ordered InAl0.5Ga0.5O3 [R3, No. 146] by SevenNet-0 (machine-learned potential) -> volume 11.1 Å³ per atom
Li3AlGa2S6 [C2] by PBE+D3(BJ) -> volume 18.6 Å³ per atom
ordered PtNiGa1.5Al1.5 [Pm, No. 6] by DFT (PBE) -> volume 15.3 Å³ per atom
ordered MgS0.5Se0.5 [R3m, No. 160] by PET-OMAD-S (machine-learned potential) -> volume 24.3 Å³ per atom
ordered PbSe0.5S0.5 [P4/mmm, No. 123] by TPSS -> volume 28.1 Å³ per atom
Ir2Cu [I4/mcm, No. 140] by PET-OMAD-S (machine-learned potential) -> volume 13.4 Å³ per atom
ordered LiFeSTe0.75Se0.25 [P3m1, No. 156] by SevenNet-0 (machine-learned potential) -> volume 20.8 Å³ per atom
Lu3ScGa2Al2O12 [R3, No. 146] by DFT (PBE) -> volume 11.0 Å³ per atom
AgGaSeS [I212121] by DFT (PBEsol) -> volume 22.5 Å³ per atom
ordered W0.5Mo0.5O3 [Amm2, No. 38] by DFT-LDA -> volume 11.9 Å³ per atom
body-centered cubic Li by MEAM (force field) -> volume 22.0 Å³ per atom [experiment: volume 21.63 Å³/atom (293 K, diffraction)]
LiMnPO4 [I-4] by PET-OMat-S (machine-learned potential) -> volume 13.0 Å³ per atom [experiment: LiMnPO4 (Pnma): volume 10.81 Å³/atom (diffraction)]
CaBAs [C2/m] by DFT (PBEsol) -> volume 20.5 Å³ per atom
ordered Sn0.25Si0.75 [Fmm2, No. 42] by DFT (PBEsol) -> volume 24.5 Å³ per atom
InAlSb2 [P3m1] by PET-OMat-S (machine-learned potential) -> volume 33.3 Å³ per atom
ordered Al0.25Ga0.75P0.125As0.875 [Cm, No. 8] by revPBE -> volume 24.0 Å³ per atom
ordered Zr0.4Ti0.6N [C2/m, No. 12] by DFT (PBEsol) -> volume 10.4 Å³ per atom
YNbO4 [P2/c, No. 13] by r2SCAN meta-GGA -> volume 12.2 Å³ per atom [experiment: YNbO4 (C2/c): volume 12.36 Å³/atom (diffraction)]
InGaNAs [R3m] by PET-OMat-S (machine-learned potential) -> volume 19.5 Å³ per atom
ordered SrHf0.5Zr0.5O3 [I4/m, No. 87] by DFT (PBE) -> volume 14.0 Å³ per atom
ScVC2 [R-3m, No. 166] by DFT (PBE) -> volume 10.5 Å³ per atom
SnPtS2Se2 [P2/m, No. 10] by PET-OMAD-S+D3(BJ) (machine-learned potential) -> volume 20.0 Å³ per atom
ordered SnSi1.5Ge0.5C2 [R3m, No. 160] by MACE-MPA-0 (machine-learned potential) -> volume 14.9 Å³ per atom
ordered Hf0.5Zr0.5Sn2S4Se2 [Cm, No. 8] by PET-OMat-S+D3(BJ) (machine-learned potential) -> volume 23.2 Å³ per atom